Computed values

At the HSE06 level, PdIn (Pm-3m) (uniaxial [110] strain of -1.6%) shows a volume of 17 Å³ per atom. According to r²SCAN, Pb2CdSeTe2 (Imm2) has a volume of 31 Å³ per atom. According to SevenNet-0 (machine-learned potential), Zr4RuCu (P4/mmm) has a volume of 20 Å³ per atom. According to HSE06, WMoO6 (R3m) (uniaxial [0001] strain of -1%) has a volume of 14 Å³ per atom. At the r²SCAN level, ScHfRhZn (P4mm) shows a volume of 18 Å³ per atom. According to r²SCAN+D3(BJ)-ATM, Mg4SiGeO8 (F-43m) has a volume of 10 Å³ per atom. According to PBEsol+D3(BJ), RbKCaH4 (I4mm) has a volume of 19 Å³ per atom. According to PET-OMat-S (machine-learned potential), MgCeSn (I4/mmm) (+2% biaxial strain in the (100) plane) has a volume of 28 Å³ per atom. According to SCAN+rVV10, ZrTaSi2Te2 (Imma) has a volume of 22 Å³ per atom. According to r²SCAN+rVV10, RhNi2Mg3 (P4/mmm) has a volume of 14 Å³ per atom. At the r²SCAN level, NbSi2C3 (P63mc) shows a volume of 12 Å³ per atom. According to PBEsol, Cs3KH4O4 (P1) has a volume of 17 Å³ per atom. At the rev-vdW-DF2 level, SnPb2S2I2 (C2/m) shows a volume of 33 Å³ per atom. According to PET-OMAD-S (machine-learned potential), LiMgPdSn (F-43m) has a volume of 17 Å³ per atom. As measured, it has a volume of 16.54 Å³/atom (diffraction). At the r²SCAN level, Ti2Rh2BiAs (P-4m2) shows a volume of 18 Å³ per atom. At the r²SCAN+rVV10 level, AlBN2 (Cm) (at 4.5 GPa) shows a volume of 9 Å³ per atom. According to r²SCAN+D3(BJ)-ATM, AgCuMgSnTe4 (I-4) (-2% uniaxial strain along [001]) has a volume of 31 Å³ per atom. According to HISS, Sr2BaAl (P4mm) has a volume of 46 Å³ per atom. According to LDA, CaO (burnt lime) (uniaxial [110] strain of -3%) has a volume of 13 Å³ per atom. Measurements on unstrained CaO (Fm-3m) find a volume of 13.95 Å³/atom (298 K, diffraction). According to SevenNet-l3i5 (machine-learned potential), inverse Heusler Mn2RuSn ((111) biaxial strain, ε = -0.5%) has a volume of 15 Å³ per atom. According to r²SCAN, CdHgSeTe (Pm) has a volume of 32 Å³ per atom. At the SevenNet-l3i5 (machine-learned potential) level, K2ZrF6 (dipotassium hexafluorozirconate) (P-31m) shows a volume of 19 Å³ per atom. In the lab, K2ZrF6 (Cmcm) shows a volume of 14.46 Å³/atom (diffraction). According to r²SCAN+D3(BJ), Hg2AtBr3 (Cm) has a volume of 35 Å³ per atom. At the PBEsol level, Pt2Rh (P-3m1) shows a volume of 15 Å³ per atom. According to r²SCAN, Zr4GeSi (I422) ((100) biaxial strain, ε = -4.5%) has a volume of 19 Å³ per atom. At the HSE06 level, TaAuPtPd (I-4m2) shows a volume of 16 Å³ per atom. According to PET-OMAD-S (machine-learned potential), Mg3Pt2Au (P4/mmm) has a volume of 16 Å³ per atom. At the HSE06 level, KAlS2 (I-4m2) shows a volume of 23 Å³ per atom. According to r²SCAN, LuScN2 (P3m1) has a volume of 12 Å³ per atom. At the optPBE-vdW level, InGa4N2As3 (R3m) shows a volume of 20 Å³ per atom. At the PBEsol level, In2Al2AsSb3 (Pmm2) shows a volume of 30 Å³ per atom. According to PET-OMAD-S (machine-learned potential), TiSnS2Se2 (Imm2) has a volume of 23 Å³ per atom.